{"compound": "La5Ge3", "space_group": "P63/mcm", "method": "r2SCAN+rVV10", "lattice constant a [Å]": 9.003, "lattice constant c [Å]": 6.887, "expt.": "a = 8.96, c = 6.8 Å (hexagonal)"}
{"compound": "Pb2(VO)3(SeO3)5", "space_group": "Pnma", "method": "DFT (PBE)", "energy of formation [eV/atom]": -1.4}
{"compound": "rhombohedral AlO₃Pr", "method": "vdW-DF-cx", "elastic constant C33 [GPa]": 408, "elastic constant C44 [GPa]": 126, "elastic constant C66 [GPa]": 108}
{"compound": "cubic ClNaO₃", "method": "PBE+D3", "volume [Å³/atom]": 14, "expt.": "volume 14.24 Å³/atom (diffraction)"}
{"compound": "Tl3CuNb2Se12", "space_group": "P21/c", "method": "HSE06 hybrid DFT", "remark": "it relaxed far from the starting structure", "calculated least direct gap [eV]": 1.80}
{"compound": "NaCl-type SY", "method": "DFT (PBEsol)", "bulk modulus [GPa]": 104, "expt.": "bulk modulus 93 GPa (powder, high-pressure energy-dispersive XRD)"}
{"compound": "B₅BaKO₉", "space_group": "P2₁/c", "method": "DFT-LDA", "energy of formation [eV/atom]": -2.9}
{"compound": "CdIn2S4", "space_group": "Fd-3m", "method": "RPBE", "remark": "of the electrons alone, at long wavelengths", "refractive index": 2.68, "birefringence": 0.000, "expt.": "refractive index 2.55"}